Task: estimate the r2SCAN meta-GGA result for hexagonal NaGeN (P6_3mc).
Answer: density ρ 4.31 g cm⁻³, decomposition energy (negative if stable) 53 meV/atom and crystal binding energy relative to isolated atoms 3.48 eV/atom

Task: estimate the HSE06 hybrid DFT result for hexagonal Zn2Mo3O8 (P6_3mc).
Answer: computed bandgap 3.0 eV
When it is measured, the band gap is 1.75 eV (polar hexagonal A2Mo3O8 (kamiokite type), single crystal, optical transmittance).

Task: estimate the r2SCAN+U result for monoclinic Ca3HfV12O32 (C2/m) (remark: the magnetic order is undecided).
Answer: magnetic moment 0.1 Bohr magnetons per atom

Q: What does r2SCAN+U give for the (110) B-site ordered inverse spinel NiFe2O4 surface (P4_122) (on: cation)?
A: The energy of adsorption of CO at a metal or metalloid ion site is -0.60 eV and the energy of adsorption of H2O at a metal or metalloid ion site is -0.67 eV.

Q: What does r2SCAN meta-GGA give for Sr4FeRh2O9 (P321) (remark: the magnetic order is undecided)?
A: The magnetic moment is 0.0 Bohr magnetons per atom.

Task: estimate the r2SCAN meta-GGA result for orthorhombic BaPt2Al (Pmmn).
Answer: mean atomic volume 24 Å³/atom

Task: estimate the r2SCAN meta-GGA result for the (131) orthorhombic MgNiSi3 surface (Cmmm).
Answer: energy of hydrogen adsorption with the regularized-restored SCAN (r²SCAN) functional -0.538 eV, ΔE_CO* (r2SCAN) -1.64 eV and r2SCAN adsorption energy of H relative to that of CO 1.10 eV

Task: estimate the r2SCAN meta-GGA result for monoclinic YRh3As2 (C2/m).
Answer: formation energy per atom -0.9 eV/atom

Q: What does r2SCAN meta-GGA give for Y10OsAl3 (P63/mmc)?
A: The minimum swap energy ΔE_swap over pairs of unlike atoms is 0.65 eV.

Q: What does HSE06 hybrid DFT give for trigonal BiGeTe3 (P-31m)?
A: The computed minimum direct band gap is 0.50 eV and the computed energy gap including spin-orbit interaction is 0.14 eV.

Task: estimate the PBEsol with ACBN0's U's result for wurtzite-derived Zn3MoN4.
Answer: average p-shell U value of the most electronegative anion from the ACBN0 functional 4.6 eV

Task: estimate the r2SCAN+U+rVV10 result for trigonal Ti2SnO6 (P-31m).
Answer: shear modulus 121 GPa and Young's modulus 308 GPa

Task: estimate the r2SCAN meta-GGA result for cubic Au2HfAl (Fm-3m).
Answer: density ρ 14.08 g cm⁻³, decomposition energy (negative if stable) 46 meV/atom, crystal binding energy relative to isolated atoms 4.73 eV/atom and Fermi-level density of states 0.26 per eV per atom

Q: What does r2SCAN+rVV10 give for YMoN3 (C2/c)?
A: The magnetic moment is 0.0 Bohr magnetons per atom.

Task: estimate the r2SCAN meta-GGA result for the (130) surface of Sc2TiN3 (Immm).
Answer: E_vac − EF 2.4 eV

Q: What does r2SCAN meta-GGA give for the (001) surface of Cu8Ag (I4/mmm) (remark: on the Cu side of (001), nearest to Cu)?
A: The dissociative adsorption barrier of gas-phase H2O (r2SCAN) is 0.45 eV, the energy barrier for H2O dissociation from the molecularly adsorbed state (r²SCAN) is 0.80 eV, the ETS for H2O dissociation in r2SCAN is 0.45 eV and the r2SCAN energy of H2O fragments coadsorbed on neighboring sites is -0.50 eV.